First-principles data

monoclinic BiBr3 in C2/m; DFT (PBE); volumetric mass density: 4.27 g cm⁻³; decomposition energy ΔE_d (compound minus competing phases): -291 meV atom⁻¹; cohesive energy per atom: 2.44 eV per atom; vs experiment: BiBr3 (P21/c): density = 5720 kg/m³ (298 K), cohesive energy = 1.96 eV per atom (heats of formation)
BiFeO4 in P2/c; DFT (r2SCAN); volume per atom: 11.8 Å³ per atom
GdFeO3-type BiMnO3; r2SCAN+U; ΔH_f: -1.68 eV per atom
monoclinic CuWO4 in P21; DFT (r2SCAN); current spin polarization P (maximized over direction): 0.0 %; largest altermagnetic band splitting: 0.00 eV; mean altermagnetic band splitting: 0.000 eV; energy gain of the most stable altermagnetic configuration over the lowest non-altermagnetic one: -3.0 meV per magnetic atom
orthorhombic VCo5PdPt in Amm2; DFT (r2SCAN); maximum magnetic moment on an individual atom: 2.09 Bohr magnetons; saturation magnetization: 0.87 T; abs(P(E_F)): 43 %
CaSO4·2H2O gypsum; r2SCAN+D3; volume per atom: 10.0 Å³ per atom; vs experiment: volume = 10.33 Å³/atom (300 K, diffraction)
monoclinic TlNbOBr4 in C2; vdW-DF3-opt2; volume per atom: 26.9 Å³ per atom
K2HfCd3As4 in C222; r2SCAN+rVV10; net magnetic moment μ: 0.00 μ_B/atom
GdBi2 in C2/m; DFT (r2SCAN); volume per atom: 30.3 Å³ per atom
orthorhombic RbAgO2 in Pmmm; DFT (r2SCAN); volumetric mass density: 5.40 g cm⁻³; decomposition energy ΔE_d (compound minus competing phases): 17 meV atom⁻¹; cohesive energy per atom: 3.07 eV per atom
cubic Mn12Zn3InC4 in Im-3m; DFT (PBE); net magnetic moment μ: 1.35 μ_B/atom
cubic MgV7H8 in Fm-3m; DFT (PBE); ΔH_f: -0.10 eV per atom
orthorhombic Cs2Li3GaS4 in C222; DFT (PBE); ΔH_f: -1.26 eV per atom
tetragonal Cs2WSe4 in I41/a; DFT (r2SCAN); volume per atom: 57.2 Å³ per atom
trigonal La2Co3I in P-3m1; DFT (r2SCAN); ΔH_f: -0.51 eV per atom
KFeIO6 in P312; hybrid DFT (HSE06); theoretical bandgap energy: 3.13 eV